Computed values

According to PET-OMAD-S (machine-learned potential), TlAlSb2 (space group P-4m2) has a volume of 32.6 Å³/atom. According to LDA, TiMo intermetallic (space group No. 65) (uniaxially strained by +2% along [001]) has a volume of 15.1 Å³/atom. According to PBEsol, the tin germanide SnGe (space group No. 187) has a volume of 28.5 Å³/atom. According to MACE-MPA-0 (machine-learned potential), PdFe2CoNi8 intermetallic (space group No. 123) has a volume of 11.5 Å³/atom. According to PBE, klockmannite CuSe (space group No. 194) (+1.5% isotropic strain within the (0001) plane) has a volume of 21.1 Å³/atom. In experiments on unstrained CuSe (P63/mmc), the volume is 19.31 Å³/atom (diffraction). According to PBE, the niobium vanadium nitride Nb4VN5 (space group No. 166) has a volume of 10.4 Å³/atom. At the PBE level, Al5GaAs4Sb2 (space group No. 1) (+2% isotropic strain within the (100) plane) shows a volume of 26.4 Å³/atom. According to r2SCAN, Li2GaPTe (space group P4/mmm) has a volume of 20.1 Å³/atom.